Calculated properties

Within r²SCAN+U+rVV10, CoMg2Br6 in #162 is found to have a magnetic moment per atom of 0.0 Bohr magnetons per atom.

Within r2SCAN meta-GGA, IrInSc2O8 in #65 is found to have a magnetic moment per atom of 0.2 Bohr magnetons per atom.

Within r2SCAN meta-GGA, Pd3U3Sb4 in #220 is found to have a magnetic moment per atom of 0.0 Bohr magnetons per atom.

CrInBr2Cl in #123 was studied in r²SCAN+U+rVV10, where its magnetic moment per atom equals 0.8 Bohr magnetons per atom.

Within r²SCAN+rVV10, FrGdPo2 in R-3m is found to have a magnetic moment per atom of 0.0 Bohr magnetons per atom.

InPt2La4 in #55 was studied in r2SCAN meta-GGA, where its magnetic moment per atom equals 0.1 Bohr magnetons per atom.

Co14La2B in #136 was studied in r2SCAN meta-GGA, where its magnetic moment per atom equals 1.3 Bohr magnetons per atom. When Co14La2B (phase not stated) is measured, the saturation moment per atom is 1.14 μB (4.2 K).

Within r2SCAN meta-GGA, CuLa in #63 is found to have a magnetic moment per atom of 0.1 Bohr magnetons per atom.

Co5Ga3 in Cmmm was studied in r2SCAN meta-GGA, where its magnetic moment per atom equals 0.8 Bohr magnetons per atom.

InVBr3 in Pnma was studied in r²SCAN+U+rVV10, where its magnetic moment per atom equals 0.0 Bohr magnetons per atom.

Within r2SCAN meta-GGA, Y4La4Ca in #2 is found to have a magnetic moment per atom of 0.0 Bohr magnetons per atom.

Sr3Co2O6 in C2 was studied in r²SCAN+U, where its magnetic moment per atom equals 0.0 Bohr magnetons per atom. Measurements on Sr3Co2O6 (R-3c) find a saturation moment per atom of 0.4091 μB (powder, in a saturating field, SQUID magnetometry).